Computed values

We ran HSE06@PBE on the (010) surface of monoclinic caustic soda [P2$_{1}$/m, no. 11] (5.1 Å slab) and found that its electron affinity (EA) is 1.55 eV. When the (11$\bar{2}$0) surface of AlBAs$_{2}$ [R3m, no. 160] (3.7 Å slab) is calculated with GGA-PBEsol, the electron affinity (EA) is 4.08 eV. In experiments on Y2O3 (Ia-3), the electron affinity is 1.84 eV. When the (0001) surface of hexagonal yttrium sesquioxide [P$\bar{3}$m1, no. 164] (5.8 Å slab) is calculated with optB88-vdW, the electron affinity (EA) is 2.49 eV. Experiment gives CdTe (zinc blende, F-43m) an electron affinity of 4.28 eV (300 K). When the (110) surface of zinc-blende CdTe [F-43m] (9.3 Å film) is calculated with RPBE, the electron affinity (EA) is 3.76 eV. When the (111) surface of cubic disilver oxide [Pn$\bar{3}$m, no. 224] (5.4 Å slab) is calculated with GGA-PBEsol, the electron affinity (EA) is 4.66 eV. When the (111) surface of cubic barium dichloride (12.8 Å slab) is calculated with GGA-PBE, the electron affinity (EA) is 1.77 eV. When the (11$\bar{2}$0) surface of ordered ZnSe$_{0.5}$Te$_{0.5}$ [R3m, no. 160] (8.3 Å slab) is calculated with PW91, the electron affinity (EA) is 3.67 eV. Measurements on ZnO (hexagonal, P63mc) find an electron affinity of 4.57 eV. We ran GGA-PBEsol on the (001) surface of B1 zinc monoxide (4.3 Å slab) and found that its electron affinity (EA) is 4.47 eV. When the (11$\bar{2}$0) surface of ordered Cd$_{0.5}$Zn$_{0.5}$S [R3m, no. 160] (6.0 Å slab) is calculated with GGA-PBE, the electron affinity (EA) is 3.98 eV. When a film, in (110) orientation, of ordered Mg$_{0.5}$Zn$_{0.5}$O (approx. thickness: 8 Å, orientation: {100} (parent cubic basis), substitution: Sn for outermost Zn) is calculated with GGA-PBE, the electron affinity (EA) is 2.57 eV. We ran RPBE on a 2D slab of moly disulfide (with -2.4% equibiaxial strain applied in the sheet plane) and found that its electron affinity (EA) is 3.81 eV. We ran GGA-PBEsol on the (001) surface of C [Ia-3] (8.9 Å film, hydrogen-capped) and found that its electron affinity (EA) is 0.93 eV. We ran PBEsol+D3 on the (11$\bar{2}$0) surface of CuPt-ordered GaP$_{0.5}$As$_{0.5}$ [R3m, no. 160] (8.0 Å slab) and found that its electron affinity (EA) is 4.15 eV. We ran HSE06@PBE on the (11$\bar{2}$0) surface of BeZn$_{2}$S$_{3}$ [P3m1, no. 156] (5.5 Å slab) and found that its electron affinity (EA) is 3.43 eV. When the (11$\bar{2}$0) surface of lithium metaantimonate [R$\bar{3}$, no. 148] (7.8 Å slab) is calculated with r²SCAN+D3(BJ), the electron affinity (EA) is 4.96 eV. We ran HSE06@PBE on the (11$\bar{2}$0) surface of ordered Mg$_{0.5}$Cd$_{0.5}$Te [R3m, no. 160] (9.3 Å slab) and found that its electron affinity (EA) is 3.51 eV. We ran GGA-PBE on the (010) surface of ordered Mg$_{0.25}$Cd$_{0.25}$Zn$_{0.5}$Te [Cm, no. 8] (4.5 Å slab) and found that its electron affinity (EA) is 3.23 eV. When the (110) surface of NaS2 [I-42d] (6.9 Å film) is calculated with optB88-vdW, the electron affinity (EA) is 3.37 eV. We ran GGA-PBE on the (001) surface of scandium orthoaluminate [C2/m, no. 12] (12.8 Å slab) and found that its electron affinity (EA) is 2.18 eV. When the (111) surface of cubic plumbous fluoride (3.5 Å slab) is calculated with GGA-PBE, the electron affinity (EA) is 3.27 eV. When a 2D slab of AgP$_{2}$VSe$_{6}$ [C2, no. 5] (2-layer-thick film) is calculated with HSE03 (remark: doubtful: this k-mesh is coarse for a metal), the electron affinity (EA) is 4.55 eV. When a 2D slab of ordered As$_{2}$Se$_{0.5}$S$_{2.5}$ is calculated with GGA-PBE, the electron affinity (EA) is 3.76 eV. We ran HSEsol on the (11$\bar{2}$0) surface of Pb$_{4}$SnSe$_{3}$Te$_{2}$ [R3m, no. 160] (8.9 Å slab) and found that its electron affinity (EA) is 3.66 eV. We ran r²SCAN on the (010) surface of ordered Sc$_{0.75}$Al$_{0.25}$N [C2/m, no. 12] (4.6 Å slab) and found that its electron affinity (EA) is 3.01 eV. When Ta2O5 (phase not stated) is measured, the electron affinity is 3.3 eV. When the (010) surface of ditantalum pentoxide [Pmmn, no. 59] (6.5 Å slab) is calculated with HSE06@PBE, the electron affinity (EA) is 3.04 eV. We ran r²SCAN on the (010) surface of LuScAlN$_{3}$ [Imm2, no. 44] (6.8 Å slab) and found that its electron affinity (EA) is 2.62 eV. We ran B3LYP on the (11$\bar{2}$0) surface of Al$_{2}$AsBi [P3m1, no. 156] (12.8 Å slab) and found that its electron affinity (EA) is 3.25 eV. We ran r²SCAN+rVV10 on the (110) surface of YScN$_{2}$ [P4/mmm, no. 123] (7.1 Å slab) and found that its electron affinity (EA) is 2.82 eV. We ran GGA-PBEsol on the (11$\bar{2}$0) surface of silver cobaltite [R$\bar{3}$m, no. 166] (8.5 Å slab) and found that its electron affinity (EA) is 4.48 eV. We ran r²SCAN+D4 on a sheet of Sb3GaSe4Te2 [Cm] (1 layer) (remark: doubtful) and found that its electron affinity (EA) is 4.26 eV. Experimentally, InSe (layered, R3m) has an electron affinity of 4.45 eV (few layers). When a 2D slab of indium(II) selenide [R3m, no. 160] (3-layer-thick film) is calculated with TPSS, the electron affinity (EA) is 4.59 eV. When the (010) surface of CsRbSiBrI$_{5}$ [Imm2, no. 44] (11.9 Å slab) is calculated with GGA-PBEsol, the electron affinity (EA) is 5.20 eV.